DFT results

Calculations on Cs2AgIrCl6 [P-3m1, no. 164] with DFT-r2SCAN yield a volume of 29.9 Å³ per atom. With DFT (LDA), we obtain for Sr2PdCu [R3m, no. 160] a volume of 29.7 Å³ per atom. With SCAN, we obtain for wurtzite BeO [P63mc, no. 186] (+0.75% biaxial strain in the (11-20) plane) a volume of 6.9 Å³ per atom. Measurements on unstrained BeO (P63mc) find a volume of 6.90 Å³/atom (diffraction). With DFT-PBEsol, we obtain for MgZrIrCu [F-43m, no. 216] a volume of 16.0 Å³ per atom. Calculations on Ba2SrCa7Zn2 [I4mm] with DFT-r2SCAN yield a volume of 40.6 Å³ per atom. With DFT-HSE06, we obtain for Zr3Ti6CN2 [C2/m, no. 12] (+2.4% biaxial strain in the (001) plane) a volume of 15.8 Å³ per atom. Calculations on Mg3BeP2N6 [P1, no. 1] with DFT (LDA) yield a volume of 9.8 Å³ per atom. Calculations on GaAlP2 [R3m, no. 160] with GFN1-xTB (tight binding) yield a volume of 21.9 Å³ per atom. With DFT-r2SCAN, we obtain for zinc blende InN (-3% biaxial strain in the (110) plane) a volume of 15.1 Å³ per atom. Measurements on unstrained InN (P63mc) find a volume of 15.39 Å³/atom (diffraction). Calculations on RaMgAsH [P3m1, no. 156] with DFT-r2SCAN yield a volume of 24.1 Å³ per atom. Calculations on Ca2CuAuO4 [P4/mmm, no. 123] with MACE-MPA-0 (machine-learned potential) yield a volume of 14.4 Å³ per atom. Calculations on Mg2Cd3Te5 [R3m, no. 160] (-3% biaxial strain in the (10-10) plane) with DFT-r2SCAN yield a volume of 33.6 Å³ per atom. Calculations on SrCaPdGa [Amm2, no. 38] with PET-OMat-S (machine-learned potential) yield a volume of 28.2 Å³ per atom. Calculations on CaPdRuSi2 [F222, no. 22] with DFT-PBEsol yield a volume of 16.6 Å³ per atom. With DFT-PBEsol, we obtain for Ag5AuIn2 [I4/mmm, no. 139] a volume of 17.8 Å³ per atom. With DFT-PBEsol, we obtain for Pb2AlNbO6 [I4/m] a volume of 12.0 Å³ per atom. Calculations on Rb2CdF6 [Fm-3m] with MS-PBEl yield a volume of 20.4 Å³ per atom. With DFT-r2SCAN, we obtain for K2GeSnBi2 [P3m1] a volume of 36.5 Å³ per atom. With PET-OMAD-S (machine-learned potential), we obtain for IrIn6 [P4/mmm] (-3% biaxial strain in the (001) plane) a volume of 22.8 Å³ per atom. With DFT-r2SCAN, we obtain for InAlSb2 [P-4m2, no. 115] a volume of 32.2 Å³ per atom. With MS-PBEl, we obtain for Ta4Nb3 [I4/mmm, no. 139] a volume of 17.8 Å³ per atom. Calculations on AlB2-type HfB2 [P6/mmm] with TPSS yield a volume of 9.8 Å³ per atom. When it is measured, the volume is 9.90 Å³/atom (diffraction). Calculations on MgZrFe4 [F-43m, no. 216] with DFT-PBEsol yield a volume of 13.2 Å³ per atom. Calculations on CsC2N2Br [R-3m, no. 166] with WC yield a volume of 33.7 Å³ per atom. Calculations on Rh5Pb [R32, no. 155] with AM05 yield a volume of 14.7 Å³ per atom. With DFT-PBEsol, we obtain for ScZn2SbO6 [R3, no. 146] (+2.4% uniaxial strain along [0001]) a volume of 11.2 Å³ per atom. With HISS, we obtain for HfTaW4C4 [P2/m, no. 10] a volume of 11.9 Å³ per atom. Calculations on RhPt2Cu [Pmmm] with DFT-HSE06 yield a volume of 14.0 Å³ per atom. With AM05, we obtain for ScNbRuFe [F-43m, no. 216] a volume of 14.8 Å³ per atom. With PET-OMat-S (machine-learned potential), we obtain for Y3Ru2Au [P4/mmm, no. 123] a volume of 20.9 Å³ per atom. With vdW-DF3-opt1, we obtain for V3Ni2 [I4/mmm, no. 139] (+2% uniaxial strain along [001]) a volume of 11.9 Å³ per atom. With MS2, we obtain for cubic GaAs a volume of 23.0 Å³ per atom. Experimentally, GaAs (F-43m) has a volume of 22.59 Å³/atom (diffraction).